First-principles data

GeSiO4 (100) surface (Cmmm), 6.1 Å film; WC; conduction band minimum below the vacuum level: 4.9 eV
niobium phosphide (110) surface (I41md), 7.1 Å film; LDA (remark: doubtful: it includes the strain energy of another functional's geometry); surface energy γ: 2.6 J/m2
AlIn3N4 (Pm-3m); PBE; calculated E_g: 0.3 eV
yttrium scandate (11-20) surface (P3m1), 7.1 Å film; PBEsol; calculated lowest direct bandgap: 3.225 eV
GeSiCSn (11-20) surface (R3m), 3.8 Å film; PBE; conduction band minimum below the vacuum level: 4.0 eV
Al4SnGeSi2O14 (Cm); PBE+D3(BJ); electron effective mass m*: 0.44 m0
beta-molybdenum diboride (11-20) surface (R-3m), 7.5 Å film; PBEsol; DOS within ~0.2 eV of E_F: 0.442 states/eV per atom
Rb8Se3S (Pm-3m); PBE; Voigt–Reuss–Hill shear modulus: 6.86 GPa; polycrystalline Young's modulus (Hill): 17.71 GPa; frequency of the highest optical mode at Γ in the computed cell: 135.0 cm^-1; enthalpy of mixing ΔH_mix from the Fm-3m end members Rb2Se and Rb2S: 1.998 meV/atom; isotropic Poisson ratio (VRH): 0.292; polycrystalline longitudinal sound velocity: 2.770 km s⁻¹
BaSrGe2O6 (P4/mmm), neutral strontium antisite on the barium site, 40-atom cell; PBEsol; mean radial shift ⟨Δr⟩ of the defect's first neighbours (negative if inward): -0.045 Å; largest displacement of a host atom: 0.059 Å
AgBiAsI (11-20) surface (R3m), 8.3 Å film; HSE06+D3(BJ) (remark: doubtful: the cells may differ in a second way, such as a distortion that only some of them made, so their differences needn't come from the stated change); conduction band minimum below the vacuum level: 4.4 eV
B20 RuGe (P213), (001) surface, 7.3 Å film; PBE; average nearest-neighbor distance: 2.484 Å; height difference between the highest and lowest nuclei in the film: 5.820 Å; min. internuclear distance: 2.474 Å
PtAu (10-10) surface (R-3m), 4.9 Å film; PBEsol; average nearest-neighbor distance: 2.649 Å; height difference between the highest and lowest nuclei in the film: 3.305 Å; min. internuclear distance: 2.614 Å
Mg3ZnCd2Te6 (010) surface (Cm), 20.4 Å film; r2SCAN; surface energy γ: 0.3 J/m2
FeCoPtNi (Pmm2); PBEsol; formation energy per atom: -0.1 eV/atom
Al2PAs (11-20) surface (R3m), 13.8 Å film; PBEsol; VBM depth below vacuum: 5.5 eV
Sc2TaNbO8 (P2); PBEsol (remark: doubtful); harmonic mean of the directional hole effective masses: 3.040 m0
ZrSn2S6 (C2/m), ultrathin sheet, 1 layer; PBE+D3(BJ); cleavage energy E_cl: 0.3 J/m2
chromium silicon telluride, neutral chromium antisite on the silicon site in a sheet, 30-atom cell; PBE (remark: doubtful); conduction band minimum below the vacuum level: 4.8 eV
NbWS4 (P-6m2), P substituting for S (next to 3 W), 1 in 16; MACE-MPA-0 (machine-learned potential) (remark: doubtful: it includes the strain energy of another functional's geometry); substitutional energy: 1.3 eV
CdHfCl6 (R3); PBE; electron effective mass m*: 1.42 m0
In4AlP5 (R3m); GFN1-xTB (tight binding); second-order elastic constant C44: 23.89 GPa; isotropic Poisson ratio (VRH): 0.325; Vickers hardness (empirical model): 4.042 GPa
MoReS4 (Pmma), ultrathin sheet, 1 layer; rev-vdW-DF2; formation energy per atom: -0.7 eV/atom
InGaAlAs3 (Imm2); HSE06@PBE; calculated lowest direct bandgap: 0.956 eV
tetragonal strontium stannate; PBEsol; mean atomic volume: 13 Å^3/atom [measured: SrSnO3 (Pnma): volume = 13.07 Å³/atom (diffraction)]
Ti2NiSn (Ama2); MACE-MPA-0 (machine-learned potential); formation energy per atom: -0.3 eV/atom
Zr3Ti2Si3 (P63/mcm), neutral zirconium-site vacancy, 32-atom cell, from the pure elements; r2SCAN; E_form: 4.1 eV
Cs2SbCl6 (I41/amd), neutral cesium-site vacancy, 36-atom cell; PBE (remark: doubtful); net μ_spin per cell: 0.238 μB; max. atomic spin moment m_s: 0.031 μB
GaAlAsSb (P3m1), neutral As-on-Sb antisite, under -2% of biaxial strain in the (0001) plane (on the ordered crystal's own axes), 36-atom cell; LDA; mean radial shift ⟨Δr⟩ of the defect's first neighbours (negative if inward): -0.134 Å; largest displacement of a host atom: 0.171 Å
In2PAs (P3m1), neutral interstitial indium, 32-atom cell, from the pure elements; PBE+D3 (remark: doubtful: it includes the strain energy of another functional's geometry); E_form: 2.1 eV
SrCdSi3 (100) surface (I4mm), 7.0 Å film; PBEsol; calculated E_g: 0.0 eV
BiSbSe2Te (R3m); SevenNet-0+D3(BJ) (machine-learned potential); second-order elastic constant C44: 19.06 GPa; isotropic Poisson ratio (VRH): 0.350
KNi2Se2 (I4/mmm), sodium on the potassium site, 1 in 5; PBEsol; lattice parameter a: 3.857 Å; c-axis lattice parameter: 12.66 Å; mean distance between the dopant and its 20 nearest neighbours: 3.566 Å; relative change in mean atomic volume: -1.520 %